r²SCAN+rVV10, for the best-conducting or the mean polarisation gives LiAgCuAlSe4 (I-4) a lowest plasmon energy for the most conductive or the average polarisation of 2.06 eV.

r²SCAN gives GaIrSi (Cmce) a net magnetic moment μ of 0.00 μB/atom.

r²SCAN predicts that a (010)-oriented surface of SnFeCuLiS4 (Pc) has a surface energy of 0.42 J/m^2.

Boltzmann equation in r²SCAN+U, with Ga's mass set to 27 gives delafossite GaCuO2 (temperature: 300, mass of: Ga, mass: 27.0) an orientation-averaged phonon thermal conductivity at 300 K from the Boltzmann transport equation using r²SCAN+U and a modified mass for one element of 37.33 W m⁻¹ K⁻¹, a largest principal value of the r2SCAN+U BTE lattice thermal conductivity tensor at 300 K after mass substitution on one element of 47.78 W m⁻¹ K⁻¹, a minimum over directions of the lattice thermal conductivity κl at 300 K from r2SCAN+U Boltzmann transport with mass substitution on one element of 32.10 W m⁻¹ K⁻¹, a κL,max/κL,min at 300 K with the mass of one element modified (r²SCAN+U, BTE) of 1.49, a r2SCAN+U BTE mean phonon thermal conductivity κph at 300 K with no isotope disorder and the mass of one element substituted of 37.98 W m⁻¹ K⁻¹ and a mean relative phonon linewidth at 300 K (BTE, r2SCAN+U, one element's mass changed) of 1.91 %.

HSE06 gives ZnCuGePN4 (I-4) an E_f of -0.28 eV/atom.

HSE06 predicts that chalcopyrite BeGeN2 has a calculated minimum direct band gap of 4.52 eV. As measured, BeGeN2 (Pmc21) has a band gap of 4.9 eV (powder, diffuse reflectance).

r²SCAN predicts that SnIn2Se3 (P-3m1) has a net magnetic moment μ of 0.00 μB/atom.

DD-RSH-CAM with spin-orbit coupling predicts that SrHf(BO3)2 (R-3) has a calculated smallest vertical gap relative to the band gap Eg, both from DD-RSH-CAM of 0.08 eV.

r²SCAN gives HfAl3C3 (P63/mmc) a minimum principal-axis plasma energy ħω_p,min of 0.97 eV, a middle principal plasma frequency normalised by the highest of 1, a total solar absorptance of a smooth, flat surface of 55 %, a luminous transmittance in daylight (10 nm film) of 71 %, a −Re(ε)/Im(ε) at a wavelength of 633 nm of 0.00 and a R at 633 nm of 14 %.

r²SCAN+rVV10 gives Sb3AsO6 (Pc) an atomic volume of 17.2 Å³/atom.

OFR2 predicts that Cr3PdN (Pm-3m) (remark: the magnetic order is undecided) has a maximum atomic magnetic moment μ_max of 1.90 μ_B, a Js of 0.31 T, a spin polarization ratio at the Fermi energy (absolute value) of 10 % and a min(E_non-FM) − EFM of -198 meV per magnetic atom.

r²SCANh gives AlInTe3 (Cc) a calculated electronic band gap of 1.97 eV.

PBEsol, with the gap widened to HSE06's predicts that CsSb3O8 (P-3m1) (carriers: electrons) has a high-frequency dielectric constant with the band gap corrected to the HSE06 value of 2.7 and an ε_static (Eg widened to the HSE06 value) of 6.9.

r²SCAN+U gives MoLaBa2O6 (C2/m) a density of 6.29 g/cm³ and a decomposition energy (negative if stable) of 16 meV per atom.

r²SCAN gives HfZrO (P21/c) a net magnetic moment μ of 0.00 μB/atom.

r²SCAN gives a (101)-oriented surface of FeNaS2 (I-42d) a surface energy of 0.47 J/m^2.

r²SCAN predicts that Li2Pd3 (P63/mmc) has a bulk elastic modulus of 102 GPa.

r²SCAN+rVV10 predicts that Zr2HfSe6 (P-31m) has an E_f of -1.56 eV/atom.

r²SCAN, for the best-conducting or the mean polarisation predicts that Ba2SrC6F5 (P63/mmc) has a lowest plasmon energy for the most conductive or the average polarisation of 2.22 eV.

r²SCAN+rVV10 predicts that SnPbCaSe3 (P3m1) has a bulk elastic modulus of 54 GPa.

r²SCAN gives Mo2ScLuC4 (P-3m1) an Allen-Dynes logarithmic average frequency ωln calculated with the r2SCAN functional of 25.4 meV, a defect-free London length λL with the r2SCAN functional of 71 nm, a clean-limit coherence length (r2SCAN) of 5 nm, a r2SCAN superconducting gap anisotropy on the Fermi surface of 30 %, a λ⟨ω²⟩ (r2SCAN) of 2132 meV² and a μ₀H_c(0 K) of 585 mT.

G0W0@r²SCAN gives laitakarite (Bi4Se2S) a band narrowing at EF from r2SCAN to G0W0 of -8 %, a G0W0 occupied bandwidth (r2SCAN starting point) of 6.28 eV and a quasiparticle residue ZF at the Fermi surface in G₀W₀ starting from r2SCAN of 0.73.

r²SCAN predicts that Be4B6O12Se (I-43m) has a net magnetic moment μ of 0.00 μB/atom.

r²SCAN predicts that CaTi3N4 (P63/mmc) has an atomic volume of 10.4 Å³/atom.